Simulation summary

[PET-OMat-S+D3(BJ) (machine-learned potential)] trigonal Hf3SSe5 (P3m1), neutral point defect v(Se) (site 4 of 5), 36-atom supercell, referenced to the pure elements: defect formation energy = 3.61 eV
[rev-vdW-DF2] tetragonal RuPdZnPb (P4mm): density of states within about 0.2 eV of the Fermi level = 0.423 states/eV per atom, mean Fermi velocity = 4.922 10⁵ m/s
[LAK] cubic double perovskite Ba2YNbO6(110), t_film = 9.0 Å: ionization potential = 5.56 eV
[DFT (PBEsol)] CuCdAsBr, 2D slab (remark: doubtful): work function = 5.11 eV
[DFT (PBE)] tetragonal Zn2SiGeAs4 (I-4), point defect Al(Si), sublattice concentration 1/4: calculated widest gap near the Fermi level = 0.432 eV, calculated gap between filled and empty levels = 0.000 eV
[DFT (PBE)] monoclinic InGa2Al3Sb6(100) (C2), t_film = 6.7 Å: electron affinity = 4.56 eV
[PBE+D3(BJ)] monoclinic Mg2BrCl3 (Cm) (remark: doubtful): hole mass (harmonic mean over directions) = 1.110 m_e
[optB88-vdW] orthorhombic PtSi(100) (Pnma), t_film = 13.9 Å (remark: doubtful: it includes the strain energy of another functional's geometry): surface energy = 1.65 J/m²
[DFT (PBE)] tetragonal ZrSiO4 (I-4m2): volume = 11.7 Å³ per atom [observed: ZrSiO4 (I41/amd): volume 10.94 Å³/atom (diffraction)]
[HSE06@PBE] monoclinic Ga4TeSeS2 (Cm), 2D slab, 1-layer-thick film: calculated band gap = 2.18 eV
[DFT (PBE)] baddeleyite-type TaNO, point defect As(O), sublattice concentration 1/8: substitution energy = 8.34 eV
[DFT (LDA)] PdNiGeSi (Pmn21), (010) surface, 16.6 Å film: surface energy = 1.73 J/m²
[DFT (r2SCAN)] SnGeO4 (P-421m), (001) surface, 6.1 Å film: electron affinity = 6.38 eV
[DFT (PBE)] orthorhombic In5P4As(100) (Imm2), t_film = 8.5 Å: mean distance to the nearest neighbour = 2.565 Å, distance between the film's outermost nuclei = 7.151 Å, shortest distance between two atoms = 2.546 Å
[RPBE] hexagonal TiMoN2(11-20) (P-6m2), t_film = 5.2 Å: surface energy = 1.33 J/m²
[SevenNet-l3i5 (machine-learned potential)] MgCd2Zn3O6 (Cm): energy of formation = -1.46 eV per atom
[optB86b-vdW] monoclinic AgAl5(100) (C2/m), t_film = 21.0 Å (remark: doubtful: it includes the strain energy of another functional's geometry): surface energy = 0.98 J/m²
[DFT (PBE)] orthorhombic WTiO4(100) (Imm2), t_film = 4.0 Å: mean distance to the nearest neighbour = 1.855 Å, distance between the film's outermost nuclei = 2.412 Å, shortest distance between two atoms = 1.845 Å
[DFT (r2SCAN)] wurtzite InN (P63mc), neutral In interstitial, 36-atom cell: largest shift of a host atom = 1.048 Å
[DFT (r2SCAN)] trigonal Si3CSn2 (P3m1), point defect Co(Si) (next to 1 Si and 3 Sn), sublattice concentration 1/12: substitution energy = 1.08 eV
[PBE+D3] hexagonal Cs3OI (P6_3/mmc) (remark: doubtful): hole mass (harmonic mean over directions) = 3.049 m_e
[DFT (PBE)] C40 TaSi2(0001), t_film = 8.7 Å: density of states within about 0.2 eV of the Fermi level = 0.723 states/eV per atom
[PET-OMat-S (machine-learned potential)] fcc In, point defect Zn(In), sublattice concentration 1/27: substitution energy = 0.32 eV
[hybrid DFT (HSE06)] trigonal GeSi3(11-20) (P3m1), H-terminated 5.8 Å slab: ionization potential = 5.60 eV
[DFT (r2SCAN)] monoclinic Mg5ZnO6(100) (C2/m), t_film = 12.7 Å: ionization potential = 5.21 eV
[DFT (r2SCAN)] K3P (P63/mmc), (0001) surface, 10.1 Å film: ionization potential = 2.06 eV
[DFT (LDA)] tetragonal LaSiGeNbO8 (I-4m2): volume = 11.9 Å³ per atom
[PET-OMat-S (machine-learned potential)] trigonal InGa3Al2Sb6 (P3m1): energy of formation = -0.12 eV per atom
[PET-OMAD-S (machine-learned potential)] rhombohedral GaAl3O6(11-20) (R-3), t_film = 4.8 Å: surface energy = 1.37 J/m²
[DFT (PBEsol)] CaSn3Te4 (Pm-3m): volume = 31.2 Å³ per atom
[DFT (PBEsol)] B12AsP (R3m): mean electronic relative permittivity = 7.670, long-wavelength refractive index (mean over directions) = 2.769, birefringence (extraordinary less ordinary index) = 0.021
[PET-OMat-S (machine-learned potential)] TiB (Pnma), (001) surface, 9.1 Å film: surface energy = 2.93 J/m²